DFT results

Q: What does HSE06@PBE give for the point defect S_Te (3-fold site) in trigonal SnGe₂SeTe₂ in No. 156 (1 in every 8 substituted)?
A: The calculated largest spacing between adjacent energy levels near the Fermi level is 0.556 eV and the calculated ε(lowest unoccupied) − ε(highest occupied) is 0.556 eV.

Q: What does PBE+D3(BJ) give for tetragonal ZnAlInSe₄ in No. 82?
A: The calculated largest spacing between adjacent energy levels near the Fermi level is 1.606 eV and the calculated ε(lowest unoccupied) − ε(highest occupied) is 1.606 eV.

Q: What does DFT-HSE06 give for the point defect Hᵢ⁰ in wurtzite BN (cell size N_atoms = 36)?
A: The calculated largest spacing between adjacent energy levels near the Fermi level is 3.088 eV, the calculated ε(lowest unoccupied) − ε(highest occupied) is 2.634 eV, the total magnetic moment per cell is 1 Bohr magnetons and the highest spin magnetic moment among all atomic sites is 0.359 Bohr magnetons.
When undoped BN (hexagonal, P63/mmc) is measured, the band gap is 5.9 eV (direct).

Q: What does HSE06+D3(BJ) give for InAlN2 in Pmc21 (under +0.8% of biaxial strain in the (001) plane (on the ordered crystal's own axes))?
A: The calculated largest spacing between adjacent energy levels near the Fermi level is 2.352 eV and the calculated ε(lowest unoccupied) − ε(highest occupied) is 2.352 eV.
Experimentally, Al0.5In0.5N (alloy, wurtzite, P63mc) has an optical gap of 2.56 eV (film, sputtered on sapphire, degenerate n-type 10^20-10^21 cm-3, Burstein-Moss shifted).

Q: What does HSE06@PBE give for a neutral Te vacancy (next to 3 Ge and 3 Y) in Ge2Y2Te5 in P-3m1 (36-atom cell) (remark: doubtful)?
A: The calculated largest spacing between adjacent energy levels near the Fermi level is 1.068 eV.

Task: estimate the optB88-vdW result for the point defect V_Ga⁰ in rhombohedral GaAlO₃ in No. 161 (cell size N_atoms = 40).
Answer: calculated largest spacing between adjacent energy levels near the Fermi level 3.721 eV and calculated ε(lowest unoccupied) − ε(highest occupied) 0.000 eV
Experiment gives GaAlO3 (alloy, R-3c) a band gap of 6.45 eV (film, XPS energy-loss onset).

Task: estimate the DFT-PBE result for the point defect Hᵢ⁰ in monoclinic Ga₂Se₃ (cell size N_atoms = 30).
Answer: calculated largest spacing between adjacent energy levels near the Fermi level 0.956 eV and calculated ε(lowest unoccupied) − ε(highest occupied) 0.000 eV
Measurements on undoped Ga2Se3 (β, Cc) find a band gap of 1.98 eV (300 K, indirect, optical absorption).

Task: estimate the r2SCAN+rVV10 result for O substituting for P in BP in R3m (1 in 25).
Answer: calculated largest spacing between adjacent energy levels near the Fermi level 0.651 eV and calculated ε(lowest unoccupied) − ε(highest occupied) 0.000 eV
As measured, undoped BP (adamantine, F-43m) has a band gap of 2.0 eV (300 K).